DFT results

According to r²SCAN, Y₄O [Pm3̄m, no. 221] has a density of states within about 0.2 eV of the Fermi energy of 1.287 states/eV per atom, a single-crystal elastic constant C11 of 58.65 GPa, a single-crystal elastic constant C12 of 61.86 GPa and a single-crystal elastic constant C44 of 47.98 GPa. At the r²SCAN level, trigonal barium disilicide [P3̄m1, no. 164] (at 0.5 GPa) shows a density of states within about 0.2 eV of the Fermi energy of 0.284 states/eV per atom, a Fermi velocity averaged over the Fermi surface of 5.705 10⁵ m/s, a polycrystalline shear modulus in the Voigt-Reuss-Hill approximation of 42.04 GPa, a Young's modulus (Voigt–Reuss–Hill average) of 101.4 GPa, a single-crystal elastic constant C11 of 124.2 GPa and a single-crystal elastic constant C12 of 33.92 GPa. According to r²SCAN, HfPdCu4 [F-43m] has a density of states within about 0.2 eV of the Fermi energy of 0.459 states/eV per atom, a direction-averaged ω_p of 2.912 eV and an orientationally averaged ρλ figure of merit of 25.72 10⁻¹⁶ Ω m². At the SCAN+rVV10 level, Sc₆Ga₂C [Fm3̄m, no. 225] (remark: doubtful: the average over energy may be far from the value at the Fermi level itself, and can even change the other way) shows a density of states within about 0.2 eV of the Fermi energy of 0.829 states/eV per atom. At the LDA level, WMo [P42/mmc] shows a density of states within about 0.2 eV of the Fermi energy of 0.498 states/eV per atom. At the r²SCAN level, PtIrNi₂Al₄ [Pmm2, no. 25] (remark: doubtful: the k-mesh, or the interpolation on it, may be too coarse) shows a density of states within about 0.2 eV of the Fermi energy of 0.328 states/eV per atom. At the r²SCAN level, Ir₂Au [Fd3̄m, no. 227] (same cell size and shape as Ni₂Au) shows a density of states within about 0.2 eV of the Fermi energy of 1.203 states/eV per atom, a direction-averaged ω_p of 5.185 eV and an orientationally averaged ρλ figure of merit of 6.133 10⁻¹⁶ Ω m². According to WC, Li₃ScAs₂ [P3̄m1, no. 164] has a density of states within about 0.2 eV of the Fermi energy of 0.064 states/eV per atom. At the LDA level, HfZrB2 [P4/mmm] (on the lattice of HfZrC2) shows a density of states within about 0.2 eV of the Fermi energy of 0.495 states/eV per atom and a Fermi velocity averaged over the Fermi surface of 7.036 10⁵ m/s. At the PBEsol level, Ru₂Al₃ [I4/mmm, no. 139] shows a density of states within about 0.2 eV of the Fermi energy of 0.264 states/eV per atom, a direction-averaged ω_p of 4.314 eV, a Drude ħω_p (ab-plane component) of 4.842 eV, a c-axis unscreened plasma energy of 2.993 eV, an orientationally averaged ρλ figure of merit of 16.78 10⁻¹⁶ Ω m² and a basal-plane resistivity scaling figure of merit (ρ_0λ) of 13.69 10⁻¹⁶ Ω m². According to optPBE-vdW, Na₂Rh [Fm3̄m, no. 225] has a density of states within about 0.2 eV of the Fermi energy of 2.191 states/eV per atom, a Fermi velocity averaged over the Fermi surface of 1.017 10⁵ m/s, a spin polarization ratio near the Fermi energy of -77.91 %, a single-crystal elastic constant C11 of 19.53 GPa, a single-crystal elastic constant C12 of 13.46 GPa and a single-crystal elastic constant C44 of -1.05 GPa. At the PBEsol+SOC level, CaAgZnSi₂ [I4̄m2, no. 119] (-1.5% biaxial strain parallel to (001)) shows a density of states within about 0.2 eV of the Fermi energy of 0.195 states/eV per atom. At the HSE06 level, Ag₃Pd [Pm3̄m, no. 221] (same cell size and shape as Ag₃Cu) (remark: doubtful) shows a density of states within about 0.2 eV of the Fermi energy of 0.210 states/eV per atom and a Fermi velocity averaged over the Fermi surface of 10.97 10⁵ m/s. According to BEEF-vdW, ZrMoN [Pmn2₁, no. 31] (same cell size and shape as TiMoN) has a density of states within about 0.2 eV of the Fermi energy of 0.498 states/eV per atom. At the HSE06 level, In₅NAs₄ [Imm2, no. 44] shows a density of states within about 0.2 eV of the Fermi energy of 0.016 states/eV per atom. According to PBEsol, La₂PtPd [Fm3̄m, no. 225] has a density of states within about 0.2 eV of the Fermi energy of 0.809 states/eV per atom, a Fermi velocity averaged over the Fermi surface of 5.348 10⁵ m/s, a polycrystalline shear modulus in the Voigt-Reuss-Hill approximation of 17.24 GPa, a Young's modulus (Voigt–Reuss–Hill average) of 48.55 GPa, a single-crystal elastic constant C11 of 119.4 GPa and a single-crystal elastic constant C12 of 72.43 GPa. According to MS-B86bl, YZr₂N₃ [I4/mmm, no. 139] (+1% biaxial strain parallel to (001)) has a density of states within about 0.2 eV of the Fermi energy of 0.273 states/eV per atom, an E(ε) − E(0) of 3.833 meV per atom and an average in-plane stress (tensile positive) of 4.765 GPa. At the HSE06 level, CaLa2SnO [P4/mmm] shows a density of states within about 0.2 eV of the Fermi energy of 0.670 states/eV per atom. According to rVV10, Zr₃S₂Te₄ [P3m1, no. 156] has a density of states within about 0.2 eV of the Fermi energy of 0.255 states/eV per atom, a polycrystalline shear modulus in the Voigt-Reuss-Hill approximation of 19.01 GPa, a Young's modulus (Voigt–Reuss–Hill average) of 47.52 GPa, a single-crystal elastic constant C11 of 84.06 GPa, a single-crystal elastic constant C12 of 20.54 GPa and a single-crystal elastic constant C13 of 13.33 GPa. At the HSE06 level, CaGe₂Al₂ [P4/nmm, no. 129] shows a density of states within about 0.2 eV of the Fermi energy of 0.280 states/eV per atom. At the r2SCAN+SOC level, WAlO₄ [Cmmm, no. 65] (-1% biaxial strain parallel to (001)) shows a density of states within about 0.2 eV of the Fermi energy of 0.161 states/eV per atom. At the r2SCAN+rVV10 level, Al₄NAs₃ [Amm2, no. 38] (+3% biaxial strain parallel to (010)) (remark: doubtful: the average over energy may be far from the value at the Fermi level itself, and can even change the other way) shows a density of states within about 0.2 eV of the Fermi energy of 0.082 states/eV per atom. At the rVV10 level, HfTiSe4 [C2/m] shows a density of states within about 0.2 eV of the Fermi energy of 0.210 states/eV per atom, a polycrystalline shear modulus in the Voigt-Reuss-Hill approximation of 22.48 GPa, a Young's modulus (Voigt–Reuss–Hill average) of 55.93 GPa and a Poisson's ratio (Voigt–Reuss–Hill average) of 0.244. According to HSE06, B19 TiAu [Pmma, no. 51] (-3% biaxial strain parallel to (100)) has a density of states within about 0.2 eV of the Fermi energy of 0.505 states/eV per atom, a spin polarization ratio near the Fermi energy of -12.63 %, a maximum spin magnetic moment on a single atom of 1.090 Bohr magnetons, an E(ε) − E(0) of 31.37 meV per atom and an average in-plane stress (tensile positive) of -10.59 GPa. Experiment gives unstrained TiAu (orthorhombic Pmma) an ordered moment of 0.15 μB (for Ti, neutron diffraction). According to r2SCAN+SOC, Mo2Si [P4/nmm] (on the lattice of Ti2Si) has a density of states within about 0.2 eV of the Fermi energy of 0.685 states/eV per atom. At the rSCAN level, Y₄ZnGa₃ [P4/mmm, no. 123] shows a density of states within about 0.2 eV of the Fermi energy of 0.469 states/eV per atom. According to LDA, Pd₃Zn [Pm3̄m, no. 221] (remark: doubtful) has a density of states within about 0.2 eV of the Fermi energy of 0.987 states/eV per atom. According to LDA, Y₄RuCu₃ [P4/mmm, no. 123] has a density of states within about 0.2 eV of the Fermi energy of 0.625 states/eV per atom. According to r²SCAN, Hf₃O [R3̄c, no. 167] has a density of states within about 0.2 eV of the Fermi energy of 0.276 states/eV per atom. According to HSE06, Y2SbO2 [I4/mmm] has a density of states within about 0.2 eV of the Fermi energy of 0.108 states/eV per atom. According to PBEsol, HfMnAu₄ [P4/mmm, no. 123] (at 8 GPa) has a density of states within about 0.2 eV of the Fermi energy of 0.430 states/eV per atom, a spin polarization ratio near the Fermi energy of 15.44 % and a maximum spin magnetic moment on a single atom of 3.900 Bohr magnetons. According to PBEsol, Fe₄HfSi₃ [P4/mmm, no. 123] (-2% biaxial strain parallel to (001)) (remark: doubtful: the average over energy may be far from the value at the Fermi level itself, and can even change the other way) has a density of states within about 0.2 eV of the Fermi energy of 0.345 states/eV per atom.